First-principles data

With r²SCAN, we obtain for ScHf₃W₂C₆ (space group P3m1, No. 156) a cell volume per atom of 12 A^3/atom.
Calculations on Li₇O₂F₃ (space group I4/mmm, No. 139) with r2SCAN+rVV10 yield a cell volume per atom of 10 A^3/atom.
With r²SCAN, we obtain for Ba₂AgP (space group R-3m, No. 166) a cell volume per atom of 39 A^3/atom.
With r²SCAN, we obtain for Pa₂CuAu₃ (space group Imm2, No. 44) a cell volume per atom of 20 A^3/atom.
Calculations on Ba₇CuFe₈As₁₆O₄₄ (space group Pm, No. 6) with r2SCAN+U yield a cell volume per atom of 16 A^3/atom.
With r²SCAN, we obtain for CaPd₂Ga₂ (space group Fddd, No. 70) a cell volume per atom of 20 A^3/atom.
Calculations on Lu27In7ZrN35H (space group P1) with r²SCAN yield a cell volume per atom of 13 A^3/atom.
In experiments on KMgF3 (Pm-3m), the volume is 12.67 Å³/atom (diffraction). With r²SCAN, we obtain for perovskite KMgF₃ (space group Pm-3m, No. 221) a cell volume per atom of 13 A^3/atom.
With r2SCAN+rVV10, we obtain for Mg₄NiTe₄ (space group P-43m, No. 215) a cell volume per atom of 24 A^3/atom.
Calculations on FeNiSb₆ (space group Pn-3, No. 201) with r2SCANh yield a cell volume per atom of 23 A^3/atom.
With PBEsol, we obtain for Ga₅Al₃TiO₁₄ (space group P1, No. 1) a cell volume per atom of 9 A^3/atom.
With PBEsol, we obtain for Ag₂Mg₂AlV₃O₁₂ (space group Cc, No. 9) a cell volume per atom of 12 A^3/atom.